Computed values

formula	symmetry	case	method	remark	result	experiment
WTiMo2Te8	Pmm2	+1.5% uniaxial strain along [100], other dimensions held	r2SCAN	-	calculated bandgap 0.00 eV	-
orthorhombic Ag6SiSb	Pmm2	-	PET-OMAD-S (machine-learned potential)	without LO-TO splitting	highest phonon wavenumber at q = 0 (without LO–TO splitting) 176 cm⁻¹	-
trigonal InGaSb2	P3m1	-	LDA	doubtful	elastic constant C44 20.98 GPa; Poisson's ratio (Voigt–Reuss–Hill average) 0.291; empirically predicted hardness H_V 3.651 GPa; polycrystalline P-wave velocity 3.787 km s⁻¹; transverse elastic wave velocity in the polycrystal 2.056 km s⁻¹; Debye temperature from elastic constants 217.2 K	-
HfSeTe	-	two-dimensional (2D) nanosheet, +3% biaxial strain in its plane	HSE06	doubtful	conduction band minimum below the vacuum level 4.48 eV	-
rhombohedral BiFeO3	R3c	-	HSE06	-	calculated bandgap 3.26 eV	-
tetragonal AlPS4	I-4	-	PET-OMAD-S (machine-learned potential)	-	G_VRH 15.65 GPa; Young's modulus (Voigt–Reuss–Hill average) 38.55 GPa; elastic constant C11 43.95 GPa; elastic constant C12 2.16 GPa; elastic constant C13 22.93 GPa; elastic constant C33 39.03 GPa	-
trigonal V2SSe3	P3m1	-	PBE+D3(BJ)	-	calculated bandgap 0.00 eV	-
In3GaAlN5	R3m	-	GFN1-xTB (tight binding)	-	atomic volume 15.4 Å³/atom	-
monoclinic Sc2O3	-	+3% uniaxial strain along [001]	PBEsol	-	unit cell dimension a 13.03 angstrom; unit cell dimension b 3.178 angstrom; c-axis lattice parameter 8.215 angstrom; density ρ 4.113 g/cc; mean nearest-neighbour (NN) spacing 2.065 angstrom; shortest center-to-vertex distance in the O coordination polyhedron 2.024 angstrom	unstrained Sc2O3 (monoclinic, C2/m): density = 4.163 g/cm³
monoclinic InCuO	C2/m	-	PBEsol	-	unit cell dimension a 6.636 angstrom; unit cell dimension b 7.186 angstrom; c-axis lattice parameter 8.481 angstrom; density ρ 6.562 g/cc; mean nearest-neighbour (NN) spacing 1.980 angstrom; β angle of the conventional unit cell 103.3 degrees	-
monoclinic K2Sn2Se5	C2/c	+2% biaxial strain in the (010) plane, other dimensions held	PBE0@PBE	-	calculated smallest direct gap 2.425 eV	-
Cr3Si	Fm-3m	+2% biaxial strain in the (110) plane	PBE	doubtful	atomic volume 12.0 Å³/atom	unstrained Cr3Si (Pm-3n): volume = 11.81 Å³/atom (diffraction)